hcp nickel [P6$_{3}$/mmc] by LDA => near-Fermi-level density of states (DOS, window half-width ≈ 0.4 eV) 1.688 states/eV per atom, spin polarization near the Fermi level -64.19 %, largest local spin magnetic moment μ$_{spin}$ 0.589 μ_B; vs lab value: Ni (Fm-3m): ordered moment = 0.62 μB (for Ni, neutron scattering)
MgCaSr$_{14}$ [P4/mmm] by r2SCAN => near-Fermi-level density of states (DOS, window half-width ≈ 0.4 eV) 1.194 states/eV per atom
ZnAgBa$_{4}$ [P4/mmm], Cd atom occupying a Zn lattice site, on 1 of 4 sublattice sites by PBEsol => near-Fermi-level density of states (DOS, window half-width ≈ 0.4 eV) 1.017 states/eV per atom
Mo$_{3}$Ta$_{13}$ [Amm2], neutral Mo-site vacancy (next to 1 Mo and 7 Ta), cell size N$_{atoms}$ = 32 by r2SCAN => near-Fermi-level density of states (DOS, window half-width ≈ 0.4 eV) 1.091 states/eV per atom
TiNbCN [P-6m2] by HISS => near-Fermi-level density of states (DOS, window half-width ≈ 0.4 eV) 0.379 states/eV per atom
Ni$_{6}$PdPt [P4/mmm], Mn atom occupying a Pd lattice site, on 1 of 4 sublattice sites by r2SCAN => near-Fermi-level density of states (DOS, window half-width ≈ 0.4 eV) 1.000 states/eV per atom, spin polarization near the Fermi level -68.46 %, cell spin magnetic moment 25.26 μ_B, largest local spin magnetic moment μ$_{spin}$ 3.717 μ_B
Co3Ag [Pmmn] by LDA => near-Fermi-level density of states (DOS, window half-width ≈ 0.4 eV) 1.247 states/eV per atom, spin polarization near the Fermi level -72.88 %, largest local spin magnetic moment μ$_{spin}$ 1.664 μ_B
Al$_{3}$PdHf$_{2}$ [P6$_{3}$/mmc], neutral Hf-site vacancy, cell size N$_{atoms}$ = 36 by PBEsol => near-Fermi-level density of states (DOS, window half-width ≈ 0.4 eV) 0.737 states/eV per atom